Calculated properties

At the HSE06 level, half-Heusler YAuSn (F-43m) shows a theoretical band gap of 0.21 eV.
According to PBE, neutral V(Cu) (site 1 of 2) in ordered Na0.5Li0.5CuO2 (P-1) (24-atom supercell) has a net spin moment of the cell of 2.999 μB and a largest spin moment on one atom of 0.453 μB.
According to HSE03, GeSi2 (Cm) has a theoretical widest gap near the Fermi level of 0.971 eV and a theoretical gap between filled and empty levels of 0.971 eV.
At the LDA level, Ca(Y) in yttrium hexaboride (YB6) (Pm-3m) (1-in-4 replacement) shows a density of states within about 0.4 eV of the Fermi level of 0.109 states/eV per atom.
Experiment gives undoped Si3N4 (P31c) an optical gap of 5.6 eV (powder, diffuse reflectance edge). At the PBE level, Ge(Si) (site 2 of 2) in α-trisilicon tetranitride (P31c) (1-in-12 replacement) shows a theoretical widest gap near the Fermi level of 4.275 eV and a theoretical gap between filled and empty levels of 4.275 eV.
According to PW91, Ti2CSi (100) (Pmn21) (8.9 Å slab) (remark: doubtful: it includes the strain energy of another functional's geometry) has a surface energy of 1.91 J/m².
At the PET-OMat-S (machine-learned potential) level, In5GaAsSb5 (Cm) shows a longitudinal speed of sound in a polycrystal of 3.466 km/s, a transverse speed of sound in a polycrystal of 1.905 km/s and an elastic Debye temperature of 194.8 K.
At the PBE level, In(Zn) (site 3 of 3) in 6H-zinc(II) sulfide (1-in-18 replacement) shows a lattice constant a of 3.877 Å, a lattice constant c of 19.08 Å, a mean distance from the doped site to its 4 nearest neighbours of 2.608 Å and a change in volume per atom of 2.669 %.
According to PBE, a (110)-oriented surface of MgAg2 intermetallic (C2/m) (5.9 Å slab) has a mean distance to the nearest neighbour of 2.801 Å, a distance between the film's outermost nuclei of 4.638 Å and a shortest distance between two atoms of 2.771 Å.
According to PBE, a neutral O vacancy (6-fold site) in tetragonal SrTiO3 (I4/mcm) (40-atom cell, from the pure elements) (remark: doubtful: it includes the strain energy of another functional's geometry) has a formation energy of 5.15 eV.
At the PBEsol level, Cs2PbCdBr3Cl3 (Pmmm) shows a formation energy of -1.46 eV per atom.
According to LDA, a (110)-oriented surface of Ti2MoAl intermetallic (Fm-3m) (11.1 Å slab) has a density of states within about 0.2 eV of the Fermi level of 0.938 states/eV per atom.
At the PBE level, the (101) surface of CuAl2-type Ta2Ni (I4/mcm) (3.8 Å film) shows a density of states within about 0.2 eV of the Fermi level of 1.095 states/eV per atom.
According to r2SCAN, a (100)-oriented surface of tetrapalladium sulfide (Pd4S) (P-421c) (10.2 Å slab) has a theoretical band gap of 0.00 eV.
At the revPBE level, neutral v(V) in TiVCu3In3 intermetallic (P4mm) (32-atom supercell) shows a density of states within about 0.4 eV of the Fermi level of 0.623 states/eV per atom, a spin polarisation near the Fermi level of 5.06 %, a net spin moment of the cell of 6.024 μB and a largest spin moment on one atom of 1.901 μB.
Experiment gives NaTaO3 (Pnma) a volume of 11.74 Å³/atom (diffraction). At the MACE-MPA-0+D3(BJ) (machine-learned potential) level, NaTaO3 (R-3) shows a volume of 13.0 Å³ per atom.